DFT results

At the DFT (r2SCAN) level, zircon-type TaBO4 shows a clamped-ion dielectric permittivity ε(∞) of 4.78, a frequency of the lowest-lying optic mode at the zone centre of 162 cm^-1, a max. Gamma-point phonon frequency (incl. LO/TO splitting) of 1164 cm^-1 and a mean polar phonon frequency of 358 cm^-1.
At the DFT-PBEsol level, NaLiMg2F6 (R3) shows a static dielectric constant κ of 7.1.
According to DFT (r2SCAN), Sc2YLuO6 (Pmc21, #26) has an atomic volume of 12.1 Å3/atom.
At the DFT (r2SCAN) level, NaBaLuF6 (P312) shows a net magnetization of 0.00 Bohr magnetons per atom.
When TaSi2 (C40, P6222) is measured, the density is 9.1 g/cm³. According to r2SCAN+rVV10, TaSi2 (I4/mmm, #139) has a density ρ of 9.10 g/cm³, a decomposition energy ΔEd (compound minus competing phases) of 82 meV/atom, an atomization energy per atom of 6.40 eV per atom and a N(EF) of 0.26 per eV per atom.
According to vdW-DF-cx, SnBaNa2S4 (I-42m, #121) has an atomic volume of 26.1 Å3/atom.
Experiment gives ZnLiN (F-43m) a formation enthalpy of -137 kJ/mol, or -0.475 eV/atom (powder, high-temperature oxide melt drop solution calorimetry). At the rev-vdW-DF2 level, Nowotny–Juza ZnLiN shows a formation energy of -0.37 eV per atom.
According to DFT-PBEsol, Tc2RhSi2 (I4/mmm) has a calculated electronic band gap of 0.00 eV.